{"compound": "Ag₂GeMnSe₄", "space_group": "I4̄2m", "method": "LDA", "remark": "not the ground state", "max. atomic spin moment m_s [Bohr magnetons]": 3.990}
{"compound": "Ba₃N₄O₉Si₆", "space_group": "P3", "system": "+3% isotropic strain within the (0001) plane", "method": "PBEsol", "remark": "doubtful", "harmonic mean of the directional hole effective masses [m_0]": 3.716}
{"compound": "2H delafossite copper aluminum oxide", "system": "[0001] axis strained by -4.5%, remaining dimensions unchanged", "method": "CHGNet 0.3.0 (machine-learned potential)", "min. optical phonon freq. at Γ (imag. as negative) [cm-1]": -26.48}
{"compound": "BST50", "space_group": "P4/mmm", "method": "PBE", "formation energy from the elements [eV/atom]": -3.27}
{"compound": "BiScH6", "space_group": "Fm-3m", "method": "SCAN", "harmonic mean of the directional hole effective masses [m_0]": 0.483}
{"compound": "calcium-ferrite-type CaCo₂O₄", "system": "uniaxial strain ε = +0.5% along [100]", "method": "PBEsol", "remark": "doubtful", "harmonic mean of the directional hole effective masses [m_0]": 8.845}
{"compound": "PtPdSi₂ (platinum palladium silicide)", "space_group": "P2₁/m", "system": "[001] axis strained by +2.4%, remaining dimensions unchanged", "method": "PET-OMat-S (machine-learned potential)", "total energy per atom referenced to zero strain [meV per atom]": 6.448, "uniaxial tensile stress (negative in compression) [GPa]": 5.391}
{"compound": "Cd₄SSeTe₂", "space_group": "Pm", "system": "-1.5% isotropic strain within the (001) plane", "method": "Stillinger-Weber (force field)", "min. optical phonon freq. at Γ (imag. as negative) [cm-1]": 58.99}
{"compound": "Ni₅Cu₃Sn₄ intermetallic", "space_group": "P3m1", "method": "SevenNet-0 (machine-learned potential)", "remark": "doubtful: it relaxed to a cell whose proportions differ from the given one's by over 8%; without LO-TO splitting", "highest Γ-point phonon frequency [cm-1]": 261}
{"compound": "Ba₂LaNbO₆ (barium lanthanum niobium oxide)", "space_group": "C2/m", "system": "+2% biaxial strain in (001), no Poisson relaxation", "method": "PET-OMAD-S+D3(BJ) (machine-learned potential)", "total energy per atom referenced to zero strain [meV per atom]": 9.346, "average in-plane stress (σ_xx + σ_yy)/2 (tensile > 0) [GPa]": 4.500}
{"compound": "cubic barium stannate", "space_group": "Pm3̄m", "measured": "volume 13.87 Å³/atom (diffraction)", "method": "rigid-ion Morse (force field)", "volume [Å^3/atom]": 14.0}
{"compound": "calcium hydride iodide", "system": "sheet, with the lattice vectors of CaHBr", "method": "PBE0@PBE", "computed E_g (direct) [eV]": 5.685}